{"compound": "AlLaGe", "system": "(110)-oriented slab, thickness: approx. 8 Å", "method": "PBEsol", "near-Fermi-level density of states (DOS, window half-width ≈ 0.2 eV) [states/eV per atom]": 0.500}
{"compound": "ZrP2", "space_group": "Pnma, No. 62", "system": "(010) slab, 3.5 Å thick", "method": "PBE", "remark": "doubtful: it includes the strain energy of another functional's geometry", "surface energy γ [J m-2]": 1.10}
{"compound": "zinc-blende BP", "system": "(110) slab, 14.4 Å thick", "method": "PBEsol", "average nearest-neighbor distance [Å]": 1.935, "slab thickness d between the centres of the outermost atoms [Å]": 13.06, "minimum distance between any two atoms [Å]": 1.888}
{"compound": "Al4GeO8", "space_group": "C2/m, No. 12", "method": "MACE-MPA-0+D3(BJ) (machine-learned potential)", "lowest zone-center optical phonon frequency (negative if imaginary) [1/cm]": 158.8}
{"compound": "rock-salt ZnTe", "space_group": "Fm-3m, No. 225", "method": "PBEsol", "volume [Å^3/atom]": 22.5, "observed": "ZnTe (F-43m): volume = 28.22 Å³/atom (diffraction)"}
{"compound": "PtIrSi2", "space_group": "P21/m, No. 11", "system": "C(i)⁰ defect, 32 atoms per supercell, pure elements as reference", "method": "PET-OMat-S (machine-learned potential)", "defect formation enthalpy ΔHf [eV]": 3.53}
{"compound": "β-cristobalite SiO2", "space_group": "I-42d, No. 122", "system": "Cu(i)⁰ defect, 24-atom simulation cell, +1% equibiaxial strain parallel to (001)", "method": "MS2", "total spin moment per cell [μ_B]": 1, "largest on-site spin moment [μ_B]": 0.247}
{"compound": "Li4Mg2SiSn", "space_group": "Cmm2, No. 35", "system": "Mg(Li)⁰ defect (site 1 of 5), 32 atoms per supercell, pure elements as reference", "method": "PBE+D3(BJ)", "remark": "doubtful: it includes the strain energy of another functional's geometry", "defect formation enthalpy ΔHf [eV]": 0.92}
{"compound": "CrVTi4C4", "space_group": "P-1, No. 2", "system": "S(C) defect (next to 2 Cr, 3 Ti and 1 V), on 1 of 12 sublattice sites", "method": "LDA", "substitution energy [eV]": 0.23}
{"compound": "VAlC2", "space_group": "P63mc, No. 186", "method": "PBEsol", "formation energy from the elements [eV atom⁻¹]": 0.19}
{"compound": "Ga2In2Se3Te", "space_group": "P3m1, No. 156", "system": "Va(Se)⁰ defect (site 2 of 3), 32 atoms per supercell, pure elements as reference", "method": "PBE+D3(BJ)", "remark": "doubtful", "defect formation enthalpy ΔHf [eV]": 2.70}
{"compound": "ZrN", "system": "(10-10)-oriented slab, thickness ≈ 8 Å, C substituted for the outermost N", "method": "PBEsol", "average nearest-neighbor distance [Å]": 2.254, "vertical height h between the lowest and highest atoms [Å]": 6.936, "nearest-neighbor distance between a substituted site and the rest of the film [Å]": 2.202}
{"compound": "SrBaCl4", "space_group": "P4/mmm, No. 123", "method": "PBEsol", "computed width of the largest electronic gap close to EF [eV]": 5.065, "computed energy gap between occupied and unoccupied states [eV]": 5.065}
{"compound": "PtSi4", "space_group": "P4/nbm", "system": "(101) surface, 7.3 Å film", "method": "PET-OMat-S (machine-learned potential)", "surface energy γ [J m-2]": 0.90}
{"compound": "HfZr2S2Se4", "space_group": "P3m1", "method": "PBE+D3(BJ)", "lattice constant a [Å]": 3.695, "lattice parameter c [Å]": 17.85}
{"compound": "WMo2", "space_group": "P-3m1", "system": "(10-10) surface, 15.3 Å film", "method": "PBE", "near-Fermi-level density of states (DOS, window half-width ≈ 0.2 eV) [states/eV per atom]": 0.623}
{"compound": "Ir2Cl3Br3", "space_group": "Pm, No. 6", "system": "Se(Cl) defect (site 6 of 6), on 1 of 12 sublattice sites", "method": "PBE", "computed width of the largest electronic gap close to EF [eV]": 0.595, "computed energy gap between occupied and unoccupied states [eV]": 0.447}
{"compound": "Al10Co3PtRh", "space_group": "Pm, No. 6", "method": "r²SCAN", "near-Fermi-level density of states (DOS, window half-width ≈ 0.4 eV) [states/eV per atom]": 0.369}
{"compound": "thortveitite-type Mg2As2O7", "system": "Si(As) defect, on 1 of 6 sublattice sites", "method": "PBE", "total spin moment per cell [μ_B]": 1, "largest on-site spin moment [μ_B]": 0.320}
{"compound": "AlGaAsSb", "space_group": "R3m, No. 160", "method": "PET-MAD-S 1.6 (machine-learned potential)", "Hill shear modulus [GPa]": 33.83, "Hill-averaged Young's modulus [GPa]": 85.19, "elastic stiffness constant C11 [GPa]": 109.0, "elastic stiffness constant C12 [GPa]": 36.55, "elastic stiffness constant C13 [GPa]": 29.57, "elastic stiffness constant C33 [GPa]": 121.4}
{"compound": "Hf2Au", "space_group": "I4/mmm", "system": "V substituting for Hf, under -0.75% of biaxial strain in the (001) plane, 1 in 18", "method": "AM05", "remark": "doubtful: it includes the strain energy of another functional's geometry", "substitution energy [eV]": 1.27}
{"compound": "NbO2", "space_group": "I41/a", "system": "neutral H interstitial, 24-atom cell", "method": "PBE", "largest displacement magnitude among host-lattice atoms [Å]": 0.321}
{"compound": "InScSi2O7", "space_group": "C2, No. 5", "method": "r²SCAN", "computed electronic band gap [eV]": 4.29}
{"compound": "MoPt2-type VPt2", "space_group": "Immm", "system": "(001) surface, 16.8 Å film", "method": "r²SCAN", "near-Fermi-level density of states (DOS, window half-width ≈ 0.2 eV) [states/eV per atom]": 0.998}